Simulation summary

CsZr2(AsO4)3 (R-3c); r²SCAN; depth of the self-trapped hole's level: 2.47 eV; hole self-trapping energy: 0.916 eV
monoclinic Li₆Ba₂Mg (C2/m), neutral missing magnesium atom; r2SCAN+rVV10; change of the net moment by a vacancy: 0.00 μB
Cu2HgSnTe2Se2 (C2), (111) surface; r²SCAN; surface energy: 0.34 J/m2
cubic HfW₂O₈ (P2₁3); r²SCAN; energy of a vacancy of O in a face: 4.55 eV
cubic SnV₂O₇ (Pa3̄); r²SCAN; shear modulus: 32 GPa; Young's modulus: 83 GPa
rhombohedral ThZr₂Fe₉ (R3̄m); r²SCAN; formation energy: -0.11 eV/atom
(210) tetragonal Ti₂Be₂Ga surface (P4/mbm); r²SCAN; surface energy: 2.39 J/m2
monoclinic HfO2 (P21/c), interstitial C; the study of a defect (r2SCAN, against HSE06's band edges); defect's formation energy in mid-gap, under the growth that favours it: 4.90 eV; interstitial's formation energy in mid-gap, from its element: 4.90 eV
orthorhombic NbNiAs (Pnma); r2SCAN+rVV10; calculated band gap: 0.00 eV
(111) monoclinic FeAs₃O₉ surface (Cc); r2SCAN+U (remark: may be polar); surface energy: 0.67 J/m2
rhombohedral Ti₅Sn₂C₃ (R3̄m), without spin polarization; r²SCAN; formation energy: -0.86 eV/atom
(101) tetragonal Mo₂N surface (I4₁/amd); r²SCAN; surface energy: 2.31 J/m2
Nb4AlGeC2 (P-6m2), rich: C; r²SCAN; surface energy of the lowest termination of the easiest face at the C-rich limit: 1.64 J/m²; work function of the lowest termination of the easiest face at the C-rich limit: 5.59 eV
(012) monoclinic NiPd₃Si₄ surface (P2₁/m); the study of adsorption in HSE06 (starting from r2SCAN's structures); adsorption energy of H by HSE06: -0.721 eV; adsorption energy of CO by HSE06: -0.69 eV; adsorption energy of H less that of CO by HSE06: -0.03 eV
orthorhombic Ba₄Ti₃O₁₀ (Fmm2); r2SCAN+rVV10; net magnetic moment: 0.00 μB/atom
monoclinic RbAgS₃ (C2/c); r²SCAN; shear modulus: 6 GPa; Young's modulus: 16 GPa
B2 NiAl (Pm3̄m); r²SCAN; bulk modulus: 178 GPa; vs experiment: bulk modulus 158 GPa
hexagonal ScWSi (P6̄2m); r²SCAN; root-mean-square Fermi velocity: 2.37 10⁵ m/s; plasma frequency along a: 2.37 eV; plasma frequency along b: 2.37 eV; plasma frequency along c: 2.75 eV
orthorhombic Gd₃BiO₄Br₄ (Amm2); r²SCAN; formation energy: -2.70 eV/atom
(110) tetragonal ZrAuGa₂ surface (P4/mmm); r²SCAN; surface energy: 1.46 J/m2
(001) monoclinic Pd₂Au surface (C2/c); r²SCAN; adsorption energy of OH by r2SCAN: 0.72 eV; adsorption energy of OOH by r2SCAN: 3.85 eV; adsorption energy of OH less that of OOH by r2SCAN: -3.135 eV
(111) triclinic In₁₁Sb₃O₂₄ surface (P1); r²SCAN (remark: may be polar); surface energy: 0.93 J/m2
Gd2ZrO5 (C2/c); r²SCAN; formation energy: -3.69 eV/atom
monoclinic Ba₈In₈O₁₉ (Cm); r²SCAN; electronic permittivity by r2SCAN: 4.39